Au$_7$Co (Fm-3m); SevenNet-l3i5 (machine-learned potential) (remark: not the ground state; without LO-TO splitting); highest phonon wavenumber at q = 0 (without LO–TO splitting): 152 cm^-1
V$_7$Ru (I4/mmm); MACE-MPA-0 (machine-learned potential) (remark: without LO-TO splitting); highest phonon wavenumber at q = 0 (without LO–TO splitting): 279 cm^-1
Cd$_2$Hg$_2$STe$_3$ (P3m1); Stillinger-Weber (force field) (remark: without LO-TO splitting); highest phonon wavenumber at q = 0 (without LO–TO splitting): 314 cm^-1
Nb3Co4Ge4 (Immm); PET-OMat-S (machine-learned potential) (remark: without LO-TO splitting); highest phonon wavenumber at q = 0 (without LO–TO splitting): 316 cm^-1
TiNb$_2$Ir$_4$Al (R-3m); PBEsol (remark: without LO-TO splitting); highest phonon wavenumber at q = 0 (without LO–TO splitting): 400 cm^-1
C$_{10}$H$_5$ClF$_2$As$_2$OS (P-1); rVV10 (remark: without LO-TO splitting); highest phonon wavenumber at q = 0 (without LO–TO splitting): 3135 cm^-1
Li$_2$HCl (R-3m), (0001) in-plane biaxial strain of +3%; PBEsol (remark: without LO-TO splitting); highest phonon wavenumber at q = 0 (without LO–TO splitting): 729 cm^-1
K$_2$HgCl$_4$ (C2/m); PBEsol (remark: without LO-TO splitting); highest phonon wavenumber at q = 0 (without LO–TO splitting): 261 cm^-1
Ta$_2$Nb$_2$Ru$_5$ (Immm); PBEsol (remark: without LO-TO splitting); highest phonon wavenumber at q = 0 (without LO–TO splitting): 236 cm^-1
CaLi$_4$P$_2$ (R-3m); PET-MAD-S 1.6 (machine-learned potential) (remark: without LO-TO splitting); highest phonon wavenumber at q = 0 (without LO–TO splitting): 466 cm^-1
CoPt7 (Fm-3m); HISS (remark: doubtful; without LO-TO splitting); highest phonon wavenumber at q = 0 (without LO–TO splitting): 210 cm^-1
La$_{12}$NiAuIn$_4$ (P-62m); PBEsol (remark: without LO-TO splitting); highest phonon wavenumber at q = 0 (without LO–TO splitting): 151 cm^-1
BaScAuTe3 (Cmcm); PET-OMat-S+D3(BJ) (machine-learned potential) (remark: without LO-TO splitting); highest phonon wavenumber at q = 0 (without LO–TO splitting): 209 cm^-1
UCo$_4$Sn (F-43m); PBEsol (remark: without LO-TO splitting); highest phonon wavenumber at q = 0 (without LO–TO splitting): 349 cm^-1
crystalline borazine (BNH$_2$), P = 0.5 GPa; HSE06+D3(BJ) (remark: without LO-TO splitting); highest phonon wavenumber at q = 0 (without LO–TO splitting): 3647 cm^-1; vs experiment: BNH2 (P43212) at ambient pressure: highest zone-centre phonon 3442 cm⁻¹ (105 K, ATR infrared spectroscopy)
Ti$_3$WRu$_3$Co (P4mm); MACE-MPA-0 (machine-learned potential) (remark: without LO-TO splitting); highest phonon wavenumber at q = 0 (without LO–TO splitting): 321 cm^-1